Simulation summary

CdS (cadmium monosulfide), (110) thin film, about 15 Å thick | GLLB-SC | calculated minimum direct band gap 2.739 eV
wurtzite aluminum monophosphide (P6_3mc), (10-10) face, 16.8 Å film | LAK | calculated minimum direct band gap 2.647 eV; vs observed: bulk AlP (F-43m): smallest direct gap = 3.62 eV (experimental value from Madelung's handbook)